Formula, Space group, Case, Theory, Remark, Result, lab value
Ti2Pd2Zn2InAl, P-4m2, -, HSE06 hybrid DFT, -, formation energy -0.50 eV/atom, -
SrPdNiZn, R3m, -, MACE-MPA-0 (machine-learned potential), -, bulk modulus 53 GPa, -
Ga3AlN4, "R3m, #160", uniaxial strain ε = -1.6% along [11-20], GFN1-xTB (tight binding), -, "energy relative to the unstrained cell 1.486 meV/atom; uniaxial stress, positive in tension -2.334 GPa", -
Mg4ZnS2Te3, "R3m, #160", -, PBE0, -, calculated band gap 2.86 eV, -
Rh2O3(II)-type indium oxide, -, uniaxial strain ε = -0.75% along [010], GW (G0W0 from PBE), -, calculated smallest direct gap 1.915 eV, "unstrained In2O3 (cubic, Ia-3): band gap = 2.8 eV (direct)"
Ta2NbRu, "Fm-3m, #225", -, TPSS, -, density of states within about 0.2 eV of the Fermi level 0.648 states/eV per atom; mean Fermi velocity 4.871 10⁵ m/s, -
Sr2SiF8, "C2/m, #12", -, r2SCAN+D3(BJ), -, volume 14.0 Å³/atom, -
PbCd2S3, Imm2, -, AM05, doubtful: it includes the strain energy of another functional's geometry, formation energy -0.46 eV/atom, -
LuScZnIn, "I4/mmm, #139", biaxially strained by +1.5% in the (110) plane, PET-MAD-S 1.6 (machine-learned potential), -, "energy relative to the unstrained cell 2.643 meV/atom; mean in-plane stress, positive in tension 1.320 GPa", -
wurtzite zinc oxide, -, biaxially strained by +0.8% in the (10-10) plane, DFT (PBEsol), -, volume 11.9 Å³/atom, unstrained ZnO (P63mc): volume = 11.80 Å³/atom (diffraction)
PtCu2, "I4/mmm, #139", -, optB88-vdW, -, density of states within about 0.2 eV of the Fermi level 0.372 states/eV per atom; mean Fermi velocity 7.869 10⁵ m/s, -
CaMg2H6, "P4/mmm, #123", "+2.4% equibiaxial strain in (110), other strain components zero", r2SCAN meta-GGA, -, lowest optical phonon at the zone centre (negative if imaginary) 116.1 cm⁻¹; mean electronic relative permittivity 3.511; long-wavelength refractive index (mean over directions) 1.874, -